* Bi3SbSe6, ultrathin sheet: PBE (remark: doubtful) electron affinity 5.0 eV
* MgCd2Zn3O6 in C2, neutral Cd interstitial, 36-atom cell, from the pure elements: revPBE+D3(BJ) (remark: doubtful: it includes the strain energy of another functional's geometry) defect formation energy 2.3 eV
* ZrOS in P213, (001) surface, 5.7 Å film: HSE06@PBE calculated smallest direct gap 3.676 eV
* Nb2TaCN2 in No. 156, carbon-site boron (B_C), site fraction 1/4: PBE density of states within about 0.4 eV of the Fermi level 0.454 states/eV per atom
* NiPdGe in No. 31: PBEsol lattice constant a 3.918 Å, lattice constant b 5.413 Å, lattice constant c 7.439 Å
* MgGaInO4 in No. 160, (11-20)-oriented surface, 5.0 Å slab: PBEsol surface energy 1.3 J/m²
* SnGe2C in No. 160, germanium-site silicon (Si_Ge) (next to 3 Ge and 1 Sn), site fraction 1/14: PBEsol lattice constant a 3.763 Å, lattice constant c 18.72 Å, mean distance from the doped site to its 4 nearest neighbours 2.402 Å, change in volume per atom -0.488 %
* MgFeB4 in P6/mmm, (11-20) surface, 7.5 Å film: PBE density of states within about 0.2 eV of the Fermi level 0.424 states/eV per atom, spin polarisation near the Fermi level 9.62 %, largest spin moment on one atom 2.110 μB
* Bi4Se4IBr3 in No. 6: rev-vdW-DF2 (remark: doubtful: the cell and its end members may not have kept one structure) energy of mixing from BiSeI and BiSeBr in the Pnma structure 2.959 meV/atom
* CuAu-ordered GaInSb2 in No. 115: PBEsol (remark: doubtful) elastic constant C44 30.08 GPa, Poisson's ratio (Hill average) 0.320, longitudinal speed of sound in a polycrystal 3.582 km/s, transverse speed of sound in a polycrystal 1.842 km/s, elastic Debye temperature 194.4 K
* CdSb-type zinc monoantimonide, (010)-oriented surface, 11.7 Å slab: LDA electron affinity 4.2 eV
* HgCd2Te3 in No. 119, (100)-oriented surface, 4.7 Å slab: PBE mean distance to the nearest neighbour 2.789 Å, distance between the film's outermost nuclei 2.939 Å, shortest distance between two atoms 2.785 Å
* indium monosulfide, sulfur-site tellurium (Te_S) in a sheet, site fraction 1/18: HSE06+D3(BJ) (remark: doubtful) ionization potential 6.8 eV
* tantalum(V) oxide in No. 65, neutral oxygen self-interstitial (O_i), 28-atom host supercell: WC calculated widest gap near the Fermi level 2.006 eV, calculated gap between filled and empty levels 2.006 eV [lab value: Ta2O5 (phase not stated): band gap = 4.0 eV (n-type)]
* Cd2HgS2Se in No. 156: rSCAN calculated band gap 0.4 eV
* SnSiGe in Cm, (010) surface, 8.4 Å film, hydrogen-capped: PBEsol electron affinity 3.5 eV
* pyrite-type palladium diarsenide, neutral missing arsenic atom (v_As), 24-atom host supercell: PBE density of states within about 0.4 eV of the Fermi level 0.289 states/eV per atom
* Al6TaTi in No. 123: PBE lattice constant a 3.847 Å, lattice constant c 8.617 Å
* Sn2Ge2S3Te in Pm: rev-vdW-DF2 density 5.005 g/cm³, mean distance to the nearest neighbour 2.584 Å, lattice constant a 4.669 Å, lattice constant b 3.946 Å, lattice constant c 10.92 Å, β of the conventional cell 90.27 °
* Hf2Al8ZnMgN12 in No. 8: PBEsol hole mass (harmonic mean over directions) 1.432 m_e
* nickel monophosphide in No. 61: MACE-MPA-0 (machine-learned potential) volume 13 Å³ per atom [lab value: volume = 12.72 Å³/atom (diffraction)]
* WTiSi4 in No. 38, (010)-oriented surface, 6.7 Å slab: PBEsol work function 4.7 eV
* rock salt zirconium mononitride, (001)-oriented surface, 11.4 Å slab: PBE density of states within about 0.2 eV of the Fermi level 0.342 states/eV per atom
* TiZr2HfO8 in No. 82: HSE06 calculated widest gap near the Fermi level 5.080 eV, calculated gap between filled and empty levels 5.080 eV
* Ga2Y in No. 191, (11-20)-oriented surface, 6.4 Å slab: PET-OMAD-S (machine-learned potential) surface energy 1.2 J/m²
* Ni6In2BiSb in Pmm2: revPBE density of states within about 0.4 eV of the Fermi level 0.580 states/eV per atom
* rutile-type silicon dioxide, neutral missing silicon atom (v_Si), 24-atom host supercell: LDA mean outward shift of the defect site's first shell of neighbours 0.102 Å, largest shift of a host atom 0.130 Å
* Sn2SSe in No. 31, (100)-oriented surface, 4.1 Å slab: HSE06 calculated band gap 1.4 eV
* GeSiO4 in C2221, (110) surface, 15.0 Å film: PBEsol ionization potential 8.3 eV
* CdZnTe2 in P3m1, As substituting for Te (next to 3 Cd and 1 Zn), 5.56% As: PBE (remark: doubtful) net spin moment of the cell 0.496 μB, largest spin moment on one atom 0.061 μB
* PdSeS in No. 29: rev-vdW-DF2 bulk modulus 46 GPa
* Mg4AsBr5 in No. 189: r2SCAN energy of formation -1.4 eV per atom